We ran r2SCAN meta-GGA on a (101)-oriented surface of orthorhombic Pt3Si and found that its work function is 5.4 eV. When a (001)-oriented surface of YMoFe11 (Imm2) is calculated with r2SCAN meta-GGA, the γ_surf is 2.2 J m⁻². When the (10-11) surface of BiCo2O6 (P-31m) is calculated with r2SCAN meta-GGA, the work function is 6.4 eV. Experiment gives MoF3 (R-3c) an ordered moment of 3 μB (rhombohedral VF3 type, for Mo, approximate, neutron diffraction). We ran r²SCAN+U on MoF3 (R-3c) and found that its maximum local magnetic moment is 1.75 μ_B, its saturation magnetization is 0.00 T and its E(lowest non-FM order) − E(FM) is -12 meV per magnetic atom. When a (201)-oriented surface of As2TeS2 (C2/m) is calculated with r²SCAN+rVV10, the γ_surf is 0.2 J m⁻². We ran r²SCAN+rVV10 on a (100)-oriented surface of La2NiGa (P21/m) (non-spin-polarized) and found that its γ_surf is 1.0 J m⁻². When Zn2GaCr3Se8 (R-3m) is calculated with HSE06 hybrid DFT, the computed energy band gap is 1.3 eV. We ran r²SCAN+rVV10 on SrCaSn (Pnma) and found that its E_form is -0.8 eV atom⁻¹. When Ba2SiSe4 (P21/m) is calculated with r²SCAN+rVV10, the modulus of rigidity (G) is 17 GPa and the elastic modulus is 43 GPa. When HfPd2Cu (I4/mmm) is calculated with r2SCAN meta-GGA, the computed energy band gap is 0.0 eV. When RaPd2P4 (I4/mmm) is calculated with r2SCAN meta-GGA, the bulk modulus K is 94 GPa. When W2Co21B6 (Fm-3m) is measured, the volume is 9.97 Å³/atom (diffraction). When W2Co21B6 (Fm-3m) is calculated with r2SCAN meta-GGA, the cell volume per atom is 10 Å³ per atom.